According to HSEsol, BaHgO2 (space group P63/mmc) has a ΔEf of -1.65 eV per atom.

According to r²SCAN+rVV10, monoclinic TiZrS6 (space group Pm) has a crystal density of 3.48 g cm⁻³, a formation energy with respect to competing phases of 17 meV/atom and a cohesive energy of the solid of 4.95 eV per atom.

At the GGA-PBE level, monoclinic AuMgBaLiAs2 (space group C2/m) shows a cell volume per atom of 23.8 A^3/atom.

According to r²SCAN+rVV10, orthorhombic PtY2As (space group Cmcm) has a cell volume per atom of 23.3 A^3/atom.

At the r²SCAN+D4 level, (SBrF2)(BF4) (space group P1) shows a cell volume per atom of 16.6 A^3/atom.

Measurements on KClO4 (Pnma) find a volume of 14.80 Å³/atom (120 K, diffraction). According to r²SCAN, KClO4 (space group I41/a) has a cell volume per atom of 14.9 A^3/atom.

At the r²SCAN level, orthorhombic CrPSe3 (space group Cmc21) shows a total magnetic moment per atom of 0.60 μB/atom.

At the r²SCAN level, LiIrO3 (space group C2/m) shows a crystal density of 7.35 g cm⁻³ and a cohesive energy of the solid of 4.68 eV per atom.

At the HSEsol level, trigonal Zn2SrP2 (space group P-3m1) shows a total magnetic moment per atom of 0.00 μB/atom.

Measurements on Rh3ScB (Pm-3m) find a volume of 13.56 Å³/atom (diffraction). According to r²SCAN, hexagonal Rh3ScB (space group P63/mmc) (spin-restricted) has a cell volume per atom of 14.1 A^3/atom.

According to GGA-PBE, La2Fe3Co4 (space group R-3m) has a total magnetic moment per atom of 1.29 μB/atom.

According to r²SCAN, tetragonal Be4Ni5Mo (space group P4/mmm) has a calculated band gap of 0.00 eV.

At the r²SCAN+D4 level, monoclinic Ti4CCl4 (space group P2/m) shows a ΔEf of -1.48 eV per atom.

According to r²SCAN, Na2CoFeO4 (space group P2/m) has a crystal density of 4.70 g cm⁻³, a formation energy with respect to competing phases of 53 meV/atom and a cohesive energy of the solid of 4.50 eV per atom.

At the r²SCAN+U level, Fe3SiO5 (space group C2/m) (remark: the magnetic order is undecided) shows a total magnetic moment per atom of 0.00 μB/atom.

At the r²SCAN level, rhombohedral GaIn4Ni3 (space group R-3m) shows an incompressibility of 106 GPa.